{"formula": "Hf4CN2", "sg": "F222", "xc": "PET-OMat-S (machine-learned potential)", "atomic volume [Å^3/atom]": 13.6}
{"formula": "CuAuClI", "sg": "Pmm2", "xc": "SevenNet-0+D3(BJ) (machine-learned potential)", "atomic volume [Å^3/atom]": 22.9}
{"formula": "Cu4TiS4", "sg": "I-42m", "case": "at 10 GPa", "xc": "MACE-MPA-0 (machine-learned potential)", "atomic volume [Å^3/atom]": 15.8}
{"formula": "Ge", "sg": "P43212", "case": "+2.4% uniaxial strain along [110]", "xc": "GFN1-xTB (tight binding)", "atomic volume [Å^3/atom]": 22.6, "experiment": "unstrained Ge (P43212): volume = 20.45 Å³/atom (diffraction)"}
{"formula": "tetragonal germanium oxide", "case": "-4.5% uniaxial strain along [001]", "xc": "PBE", "atomic volume [Å^3/atom]": 9.5, "experiment": "unstrained GeO2 (P42/mnm): volume = 9.20 Å³/atom (diffraction)"}
{"formula": "Fe3Co2Ni7", "sg": "Pmm2", "case": "+1.2% biaxial strain in the (001) plane", "xc": "EAM (force field)", "atomic volume [Å^3/atom]": 11.2}
{"formula": "In2GaAlAs4", "sg": "Fmm2", "xc": "PBE", "atomic volume [Å^3/atom]": 26.4}
{"formula": "KLaBi", "sg": "I4/mmm", "xc": "PBE", "atomic volume [Å^3/atom]": 42.0}
{"formula": "PbMgSSe", "sg": "R3m", "case": "at 2 GPa", "xc": "PET-MAD-S 1.6 (machine-learned potential)", "atomic volume [Å^3/atom]": 26.5}
{"formula": "GeSi3O8", "sg": "P2/m", "xc": "rigid-ion Morse (force field)", "atomic volume [Å^3/atom]": 8.6}
{"formula": "LaNi2SnSi", "sg": "I4mm", "xc": "PBE", "atomic volume [Å^3/atom]": 18.7}
{"formula": "CoSi", "sg": "Fm-3m", "xc": "GFN1-xTB (tight binding)", "atomic volume [Å^3/atom]": 13.0}
{"formula": "In2PAs", "sg": "P3m1", "xc": "PBE+D4", "atomic volume [Å^3/atom]": 27.3}
{"formula": "CuVS2", "sg": "P-3m1", "xc": "r2SCAN", "remark": "not the ground state", "atomic volume [Å^3/atom]": 15.2}
{"formula": "FeCo4", "sg": "I4/mmm", "case": "-1% uniaxial strain along [100]", "xc": "MEAM (force field)", "atomic volume [Å^3/atom]": 11.2}
{"formula": "Sr2HfZrO6", "sg": "P4/mmm", "xc": "WC", "atomic volume [Å^3/atom]": 14.0}
{"formula": "Ga3Al2BN6", "sg": "Cm", "case": "at 4 GPa", "xc": "PBEsol", "atomic volume [Å^3/atom]": 9.9}
{"formula": "InSb (indium(III) antimonide)", "sg": "P6_3/mmc", "xc": "PBEsol", "atomic volume [Å^3/atom]": 27.7, "experiment": "InSb (F-43m): volume = 33.85 Å³/atom (diffraction)"}
{"formula": "Hf3ZrO8", "sg": "I-42m", "xc": "PBEsol", "atomic volume [Å^3/atom]": 10.9}
{"formula": "MoMnNi2", "sg": "P4/mmm", "xc": "SevenNet-0 (machine-learned potential)", "remark": "not the ground state; doubtful: it relaxed to a cell whose proportions differ from the given one's by over 8%", "atomic volume [Å^3/atom]": 12.7}
{"formula": "cubic SbNa3", "sg": "Fm-3m", "xc": "PBE+D3(BJ)", "atomic volume [Å^3/atom]": 24.9, "experiment": "SbNa3 (P63/mmc): volume = 29.48 Å³/atom (diffraction)"}
{"formula": "Sr2TiRuO6", "sg": "P4/mmm", "xc": "SevenNet-0 (machine-learned potential)", "atomic volume [Å^3/atom]": 12.4}
{"formula": "CdZnTe2", "sg": "P3m1", "xc": "SevenNet-l3i5 (machine-learned potential)", "atomic volume [Å^3/atom]": 33.0}
{"formula": "SrRuO3 (SRO)", "sg": "Imma", "case": "-0.75% biaxial strain in the (001) plane", "xc": "PBE", "atomic volume [Å^3/atom]": 12.3, "experiment": "unstrained SrRuO3 (Pnma): volume = 12.08 Å³/atom (diffraction)"}